Simulation summary

| Compound | Symmetry | Case | Theory | Remark | Result | measured |
|---|---|---|---|---|---|---|
| Mg3S2Se | I-4m2 | - | PET-MAD-S 1.6 (machine-learned potential) | - | directionally averaged lattice thermal conductivity κL at room temperature 18.42 W m⁻¹ K⁻¹; 300 K lattice thermal conductivity (LTC) transverse to the c axis 21.20 W m⁻¹ K⁻¹; κl,avg (300 K, no isotope scattering) 19.59 W m⁻¹ K⁻¹ | - |
| hexagonal CdTe | - | - | Stillinger-Weber (force field) | - | bulk elastic modulus 28 GPa | CdTe (F-43m): bulk modulus 43.7 GPa |
| Zn2SrSb2 | P-3m1 | (0001) plane strained biaxially by +1.5% | r²SCAN | - | energy difference ΔE with respect to the unstrained lattice 3.760 meV per atom; average in-plane stress (tensile positive) 1.431 GPa | - |
| C | Fd-3m | -1% biaxial strain in the (001) plane | GW (G0W0 from PBE) | - | calculated minimum direct band gap 7.308 eV | unstrained C (diamond, Fd-3m): smallest direct gap 7.3 eV (298 K) |
| A15 V3Si | - | - | LDA | - | mean density of states in a window of roughly ±0.2 eV centred on EF 1.470 states/eV per atom | - |
| Al3P2As | P3m1 | - | LDA | - | volume per atom 21 Å³/atom | - |
| NiAs-type PdSb | - | - | PBEsol | - | theoretical density 9.396 g/cm^3; nearest-neighbor distance averaged over all atoms 2.741 Å; unit-cell parameter a 4.089 Å; cell parameter along the c axis 5.570 Å; Pd-site bond length averaged over the 8 nearest neighbours 2.752 Å | density 9.41 g/cm³ (sudburyite, calculated from X-ray cell), a = 4.077, c = 5.593 Å (powder XRD) |
| Sc2InN3 | I4/mmm | - | LDA | - | volume per atom 11 Å³/atom | - |
| D022 Al3Nb | - | - | r²SCAN | without LO-TO splitting | top zone-centre optical mode 366 cm-1 | - |
| WNb3 | P4/mmm | - | r²SCAN | - | calculated Eg 0.0 eV | - |
| Al2GaAs3 | P3m1 | - | PET-OMat-S+D3(BJ) (machine-learned potential) | - | directionally averaged lattice thermal conductivity κL at room temperature 39.85 W m⁻¹ K⁻¹; 300 K lattice thermal conductivity (LTC) transverse to the c axis 41.79 W m⁻¹ K⁻¹; c-axis lattice thermal conductivity at room temperature 35.96 W m⁻¹ K⁻¹; κl,avg (300 K, no isotope scattering) 40.24 W m⁻¹ K⁻¹ | - |
| LiSbTe2 | R-3m | - | rSCAN | - | electron effective mass m* 0.17 m0 | - |
| orthorhombic FeS2 | - | - | PBE | - | calculated Eg 0.9 eV | - |
| rock-salt CaSe | Fm-3m | - | PBEsol | - | Voigt–Reuss–Hill shear modulus 34.86 GPa; isotropic Young's modulus in the Voigt–Reuss–Hill (VRH) scheme 85.55 GPa; second-order elastic constant C11 118.8 GPa; second-order elastic constant C12 18.97 GPa; second-order elastic constant C44 27.31 GPa | - |
| zinc-blende ZnS | F-43m | - | LDA | - | calculated Eg 2.2 eV | band gap 3.84 eV (β, zincblende) |
| ZnSe | - | (001) plane strained biaxially by -1.6% | GW (G0W0 from PBE) | - | calculated minimum direct band gap 2.401 eV | unstrained ZnSe (sphalerite, F-43m): band gap 2.58 eV (at Γ) |
| body-centered tetragonal In | - | (110) plane strained biaxially by +0.5% | PBE+D4 | - | calculated Eg 0.0 eV | unstrained In (I4/mmm): band gap 0 eV (a metal, no gap) |
| AlPt | I41/amd | - | r²SCAN | - | volume per atom 14 Å³/atom | - |
| rock-salt LiH | - | - | PBEsol | - | calculated minimum direct band gap 2.724 eV | - |
| Mo2NbW | P2/m | - | r²SCAN | - | wavenumber of the lowest-lying optical phonon at the Brillouin zone centre (negative if imaginary) 160.4 cm-1 | - |
| TaZrCN | P3m1 | - | PET-OMat-S (machine-learned potential) | - | bulk elastic modulus 257 GPa | - |
| ZrHfCN | P3m1 | - | PBEsol | - | unit-cell parameter a 3.189 Å; cell parameter along the c axis 5.484 Å; theoretical density 10.17 g/cm^3; nearest-neighbor distance averaged over all atoms 2.285 Å | - |
| Zr2P2S | P-3m1 | - | PET-MAD-S 1.6 (machine-learned potential) | doubtful: the cell is unstable against strain in DFT | second-order elastic constant C11 -126.6 GPa; second-order elastic constant C12 269.8 GPa; second-order elastic constant C13 39.80 GPa; second-order elastic constant C33 153.5 GPa; second-order elastic constant C44 -754.0 GPa | - |
| HgSrO2 | R-3m | (0001) plane strained biaxially by +0.75% | LDA | - | energy difference ΔE with respect to the unstrained lattice 0.707 meV per atom; average in-plane stress (tensile positive) 0.790 GPa | - |